DFT results

| crystal | space group | case | functional | remark | result | experiment |
|---|---|---|---|---|---|---|
| Sr2RuMnO6 | P4/mbm | - | DFT-r2SCAN | - | formation energy -2.36 eV per atom | - |
| Ba4CuAuBi2 | P4/mmm | - | DFT-r2SCAN | - | hole mass (harmonic mean over directions) 0.159 m_e | - |
| Li9NTe3 | Pm-3m | - | DFT-PBEsol | - | lowest optical phonon at the zone centre (negative if imaginary) 91.31 cm⁻¹; mean electronic relative permittivity 5.853; onset of strong absorption (10 per μm) 3.443 eV; reflectance at 589 nm 22.23 %; refractive index at 589 nm 2.784; extinction coefficient at 589 nm 0.010 | - |
| C8H6N2O2Se4 | P-1 | at a pressure of 1.5 GPa | HSE06+D3(BJ) | - | computed band gap 1.08 eV | - |
| Ba2RuMgN | P4/mmm | - | DFT-PBEsol | - | computed band gap 0.00 eV | - |
| K2CdSiTe4 | Fmm2 | +1.5% biaxial strain in the (010) plane | DFT-r2SCAN | doubtful | mean electron effective mass 0.63 electron masses | - |
| Ti5TaSiC3 | P3m1 | - | DFT (LDA) | - | density of states within about 0.2 eV of the Fermi level 0.652 states/eV per atom | - |
| BaIn6Si2 | P4/mmm | at the lattice parameters of BaIn6Al2 | AM05 | - | computed band gap 0.00 eV | - |
| Sr6CTeCl6 | P4/mmm | - | MS-B86bl | - | formation energy -1.71 eV per atom | - |
| CrIr2Rh | P4/mmm | - | PBEsol+DMFT | - | largest lasting moment of a d shell in the paramagnet 1.272 μB; largest instantaneous moment of a d shell 2.411 μB; mass enhancement of the quasiparticles 1.994 | - |
| MnFeHfSi2 | I-4m2 | - | DFT-HSE06 | doubtful: it relaxed to a cell whose proportions differ from the given one's by over 8% | formation energy -0.46 eV per atom | - |
| Rh3Co5 | Pmm2 | - | BEEF-vdW | - | net magnetic moment 1.29 μB per atom | - |
| C28H32CdO9 | C2 | - | HSE06+D3(BJ) | - | mean electron effective mass 3.03 electron masses | - |
| NbAs2 | C2/m | initial structure: C2/m | DFT-r2SCAN | - | volume 18.2 Å³ per atom | volume = 18.01 Å³/atom (295 K, diffraction) |
| In3S4 | Fd-3m | - | DFT-HSE06 | - | formation energy -0.57 eV per atom | - |
| ZrCo5NiGe6 | Cmm2 | - | MACE-MPA-0 (machine-learned potential) | - | formation energy -0.34 eV per atom | - |